First-principles data

Q: What does PET-OMAD-S (machine-learned potential) give for Ag3PS4 in I-42m?
A: The bulk modulus B0 is 64 GPa.

Q: What does EAM (force field) give for orthorhombic FePt2 in Immm (remark: doubtful: it relaxed to a cell whose proportions differ from the given one's by over 8%)?
A: The minimum optical phonon frequency ω_min at the Γ point (imaginary modes negative) is 88.20 cm⁻¹.

Task: estimate the PET-MAD-S 1.6+D3(BJ) (machine-learned potential) result for tetragonal SrAl2S4 (strontium thioaluminate) in I422.
Answer: minimum optical phonon frequency ω_min at the Γ point (imaginary modes negative) 74.10 cm⁻¹

Q: What does WC give for cubic LiCu3TiTe4 in P-43m?
A: The minimum optical phonon frequency ω_min at the Γ point (imaginary modes negative) is 54.70 cm⁻¹.

Task: estimate the GGA-PBEsol result for orthorhombic MoP2 (molybdenum diphosphide) in Cmc21 ([001]–[010] shear strain: +4.5%) (remark: doubtful).
Answer: electrical resistivity at 300 K 41 μΩ-cm
Experiment gives unstrained MoP2 (orthorhombic Cmc21) a resistivity of 25.78 μΩ cm (single crystal, 300 K, four-probe resistivity).

Task: estimate the GGA-PBEsol result for orthorhombic HfTaNbMo3 in Cmm2.
Answer: electrical resistivity at 300 K 13 μΩ-cm

Task: estimate the GGA-PBEsol result for hexagonal La2Pd2SiAs in P-6m2.
Answer: bulk modulus B0 101 GPa

Task: estimate the SCAN+rVV10 result for trigonal AcHgO6I in P312 ((0001)-plane biaxial strain: +3%).
Answer: volume per atom 16 Å³/atom

Q: What does HSE12s give for hexagonal MgNi2Cu3 in P6/mmm (remark: doubtful: the k-mesh, or the interpolation on it, may be too coarse)?
A: The average DOS within approximately ±0.2 eV of the Fermi level is 0.283 states/eV per atom.

Q: What does SevenNet-l3i5 (machine-learned potential) give for LiAuF4 in I4/mcm?
A: The minimum optical phonon frequency ω_min at the Γ point (imaginary modes negative) is -118.1 cm⁻¹.

Task: estimate the GFN1-xTB (tight binding) result for PbSe2 in I4/mcm (+0.75% uniaxial strain along [100]).
Answer: minimum optical phonon frequency ω_min at the Γ point (imaginary modes negative) 37.36 cm⁻¹

Q: What does HSE12s give for tetragonal InPO4 (indium orthophosphate) in I-4?
A: The computed smallest valence-to-conduction band gap at the same k-point is 6.013 eV.